Simulation summary

Within r2SCAN, a substitutional Hg impurity at the Al site (Hg$_{\mathrm{Al}}$) (site 4 of 6) in GaAl$_6$P$_6$Sb (No. 8) (1 out of 18) is found to have a lattice parameter a of 6.783 Å, a length of lattice vector b of 3.916 Å, a unit cell dimension c of 22.95 Å, an average bond length at the dopant site (4 nearest neighbors) of 2.642 Å and a relative change in volume per atom of 0.325 %. A (0 1 0) slab of CaLaNiCu (No. 38) (5.9 Å thick) was studied in PBEsol, where its surface energy equals 1.07 J/m². A substitutional P impurity at the S site (P$_{\mathrm{S}}$) in Zr$_4$CuSe$_4$S$_4$ (No. 119) (1 out of 8) was studied in LDA, where its density of states within about 0.4 eV of the Fermi energy equals 0.248 states/eV per atom. A neutral As vacancy in In5GaP4As2 (P-4m2) (24-atom cell, from the pure elements) was studied in r2SCAN+SOC (remark: doubtful: it includes the strain energy of another functional's geometry), where its formation energy E$_f$ equals 2.59 eV. Within PBEsol, ZrPd$_5$In$_4$ (No. 123) is found to have a lattice parameter a of 3.331 Å, a unit cell dimension c of 15.75 Å, a calculated density of 10.29 g/cm3, a mean nearest-neighbour (NN) spacing of 2.816 Å and a smallest interatomic separation of 2.790 Å. Within LDA, the (10-10) surface of ZrAuIn (P-62m) (6.2 Å film) is found to have a work function of 3.81 eV. Within r2SCAN, a substitutional Fe impurity at the Ru site (Fe$_{\mathrm{Ru}}$) (site 2 of 2) in Mg$_3$RuO$_6$ (No. 148) (1 out of 4) is found to have a lattice parameter a of 8.522 Å, a unit cell dimension c of 10.06 Å, an average bond length at the dopant site (6 nearest neighbors) of 1.859 Å and a relative change in volume per atom of -1.239 %. Within HSE06, Ru substituting for V in YVO4 (I41/amd) (1 in 6) is found to have a calculated occupied-unoccupied gap of 1.804 eV, a net magnetic moment of the simulation cell (spin only) of 1 μB and a maximum site-projected spin moment of 0.693 μB. A neutral Ni antisite on the Hf site (Ni$_{\mathrm{Hf}}$) in HfRuNiSi$_2$ (No. 119) (25-atom host supercell) was studied in r2SCAN, where its average outward displacement of the defect's nearest neighbors equals 0.006 Å and its max. displacement of host atoms equals 0.089 Å. Within r2SCAN, La$_2$HfZrPt$_2$ (No. 72) is found to have a lattice parameter a of 6.691 Å, a length of lattice vector b of 13.78 Å, a unit cell dimension c of 6.689 Å, a calculated density of 10.10 g/cm3, a mean nearest-neighbour (NN) spacing of 2.783 Å and a smallest interatomic separation of 2.694 Å. Ga3Bi (P63/mmc) was studied in PBEsol, where its enthalpy of formation equals 0.06 eV/atom. Within rev-vdW-DF2, a neutral Pt-on-Pd antisite in PtPdAl (Pnma) (24-atom cell, from the pure elements) (remark: doubtful: it includes the strain energy of another functional's geometry) is found to have a formation energy E$_f$ of 0.00 eV. Zr$_5$TiIr$_2$ (No. 115) was studied in vdW-DF3-opt2 (remark: doubtful: it includes the strain energy of another functional's geometry), where its mixing energy relative to Ti$_3$Ir and Zr$_3$Ir in the Pm$\bar{3}$n structure equals 21.91 meV/atom. Within r2SCAN, PtAg$_2$Cu$_4$ (No. 160) is found to have an enthalpy of formation of 0.03 eV/atom. BaRhPd$_2$Ga$_4$ (No. 166) was studied in MACE-MPA-0 (machine-learned potential) (remark: without LO-TO splitting), where its maximum zone-center phonon frequency (no LO-TO splitting) equals 167 cm-1. CoSn (No. 194) was studied in PBEsol, where its density of states within about 0.2 eV of the Fermi energy equals 1.004 states/eV per atom and its Fermi velocity averaged over the Fermi surface equals 3.000 10⁵ m/s. In experiments on undoped CdZnSe2 (alloy, F-43m), the band gap is 2.1 eV (experimental value quoted from Adachi's 2009 compilation). Within vdW-DF-cx, a neutral Zn vacancy (site 2 of 2) in CdZnSe2 (R3m) (32-atom cell) is found to have a calculated largest E$_g$ near the Fermi energy of 0.920 eV and a calculated occupied-unoccupied gap of 0.000 eV. A neutral missing C atom (V$_{\mathrm{C}}$) (site 4 of 5) in HfNb$_3$WC$_5$ (No. 160) (40 atoms per supercell, pure elements as reference) was studied in optB88-vdW (remark: doubtful: it includes the strain energy of another functional's geometry), where its formation energy E$_f$ equals -0.41 eV. An isolated sheet of Bi$_3$Sb$_3$S$_2$Te$_7$ (No. 1) (2 monolayers) was studied in optB86b-vdW, where its electron band mass equals 0.14 m₀. Within HSE06, a (11$\bar{2}$0) slab of ZrTi$_3$C$_2$S$_2$ (No. 156) (4.8 Å thick) is found to have a density of states within about 0.2 eV of the Fermi energy of 0.242 states/eV per atom. A substitutional Re impurity at the Ta site (Re$_{\mathrm{Ta}}$) in L12 TaCo$_3$ (No. 221) (1 out of 8) was studied in r2SCAN, where its energy of substitution equals 1.05 eV. A substitutional Au impurity at the Ag site (Au$_{\mathrm{Ag}}$) in CuAl2-type AgIn$_2$ (1 out of 8) was studied in PBEsol, where its density of states within about 0.4 eV of the Fermi energy equals 0.377 states/eV per atom. Within r2SCAN, a (11$\bar{2}$0) slab of CaZnSi (No. 194) (8.4 Å thick) is found to have an ionisation energy of 3.77 eV. Within BEEF-vdW, yttrium niobate (No. 13) (remark: doubtful: it includes the strain energy of another functional's geometry) is found to have an enthalpy of formation of -3.25 eV/atom. Within PBEsol+D4, a (11$\bar{2}$0) slab of Li$_2$UN$_2$ (No. 164) (6.9 Å thick) is found to have a density of states within about 0.2 eV of the Fermi energy of 0.852 states/eV per atom, a spin polarization ratio near the Fermi energy of 83.99 % and a maximum site-projected spin moment of 1.289 μB. Within MACE-MPA-0 (machine-learned potential), Cs2AgAuBr6 (I4/mmm) is found to have an average volume per atom of 37.0 Å³ per atom. Within MACE-MPA-0 (machine-learned potential), AgAl$_7$ (No. 166) is found to have a bulk modulus B of 85 GPa. Within N12, Cr substituting for Nb in KNbO3 (P4mm) (16.7% Cr) is found to have a net magnetic moment of the simulation cell (spin only) of 1.001 μB and a maximum site-projected spin moment of 0.855 μB. Within r2SCAN+D3(BJ)+SOC, As substituting for S (site 6 of 6) in NbSnS3Se (P3m1) (1 in 18) is found to have a density of states within about 0.4 eV of the Fermi energy of 0.327 states/eV per atom. A (11$\bar{2}$0) slab of RbAlSbH (No. 160) (8.7 Å thick) was studied in sX-LDA, where its calculated bandgap equals 1.39 eV. A sheet of ZrSHCl (R3m) (1 layer) was studied in r2SCAN+D3(BJ) (remark: doubtful), where its ionisation energy equals 7.04 eV. An isolated sheet of niobium oxide dibromide (No. 2) (2 monolayers) was studied in rev-vdW-DF2, where its electron band mass equals 0.65 m₀.